| crystal | symmetry | case | method | remark | result | experiment |
|---|---|---|---|---|---|---|
| monoclinic AgVF6 | C2/m | - | HSE06 | - | total magnetic moment per atom 0.00 μB per atom | - |
| tetragonal YZrRu2(114) surface | P4/mmm | - | r2SCAN | - | vacuum work function 3.38 eV | - |
| AgSn4Se8 | R-3m | (10-17) surface | RPBE | - | specific surface energy 0.13 J/m² | - |
| hexagonal Al3BC3 | P6_3cm | - | HSE06 | - | calculated electronic band gap 2.58 eV | - |
| cubic Ag8Zn4In | P-43m | - | r2SCAN | - | shear modulus μ 23 GPa; elastic modulus 64 GPa | - |
| cubic NaCu7Sb8F48 | Fm-3m | - | r2SCAN | the magnetic order is undecided | largest site-resolved magnetic moment 0.07 Bohr magnetons; saturation magnetization 0.00 T | - |
| hexagonal BaAgP | P6_3/mmc | - | r2SCAN | - | enthalpy of formation -0.89 eV/atom | - |
| monoclinic Gd2MoO6 | - | - | HSE06 | - | calculated electronic band gap 3.46 eV | band gap 3.28 eV (powder, absorption edge from reflection spectrum) |
| ErB2C2 | P4/mbm | (112) surface | r2SCAN | - | specific surface energy 1.93 J/m² | - |
| hexagonal V3SiC2 | P6_3/mmc | F at infinite dilution | r2SCAN | - | C-site substitutional solution enthalpy of F -2.09 eV; ΔH_sol(F on C site) at saturation 2.10 eV; relaxation volume of F on the C site 8.0 Å³ | - |
| tetragonal RbLiS(001) surface | P4/nmm | - | r2SCAN+rVV10 | - | specific surface energy 0.23 J/m² | - |
| W2CuAl5 | P-4m2 | - | r2SCAN | - | cell volume per atom 14.3 Å³ per atom | - |
| rhombohedral tristrontium tungstate(10-11) surface | R-3 | - | r2SCAN+rVV10 | - | specific surface energy 1.12 J/m² | - |
| monoclinic LiGaI3 | P2_1/m | - | r2SCAN+rVV10 | - | enthalpy of formation -0.88 eV/atom | - |
| monoclinic Mg2V3O9 | Cc | - | r2SCAN+U | - | ρ_calc 3.37 g/cm3; energy relative to the most stable decomposition products 98 meV/atom | - |
| BaDy2MnO5 | Pnma | element: Mn | PBEsol+U+V | - | mean U_LR 6.64 eV; average metal–ligand intersite Hubbard V from linear response 0.74 eV; d-state share of the valence band edge calculated with PBEsol+U+V 27 % | - |
| rock-salt germanium telluride(100) surface | - | - | r2SCAN+rVV10 | - | specific surface energy 0.36 J/m² | - |
| PrPd3Zn2 | P6/mmm | - | r2SCAN | - | bulk modulus B_0 125 GPa | - |
| BiInSe | Pnma | - | HSE06 with spin-orbit coupling where it matters, averaged at 300 K, over all directions | - | ⟨m_h*⟩ (HSE06) 0.28 m0 | - |
| orthorhombic ordered TiGe1.5Si0.5 | C222_1 | nitrogen interstitial | r2SCAN | - | N–host binding energy for a single guest atom -0.71 eV; effective volume of one added nitrogen atom 9.2 Å³; Δμ_tot of the cell upon incorporation of a single N atom 0.00 Bohr magnetons | - |
| tetragonal Zr8N5 | P-4m2 | - | r2SCAN | - | ρ_calc 6.82 g/cm3; energy relative to the most stable decomposition products 31 meV/atom; cohesive energy 6.86 eV/atom; DOS at E_F 0.44 per eV per atom | - |
| orthorhombic Ca3VN3(010) surface | Cmcm | - | G₀W₀@r2SCAN, with the vacuum from r2SCAN | - | EA (G0W0, most stable surface) 1.01 eV; ionisation potential of the most stable crystal face from one-shot GW 2.68 eV | - |
| tetragonal RbAuSnSe3 | P4cc | - | the study of doping limits (r2SCAN+rVV10, against HSE06's band edges) | - | n-type doping limit below the CBM 0.40 eV; p-type Fermi-level pinning energy above the valence-band maximum 0.45 eV | - |
| monoclinic SrGe3S4 | Pm | - | r2SCAN+rVV10 | - | shear modulus μ 29 GPa; elastic modulus 71 GPa | - |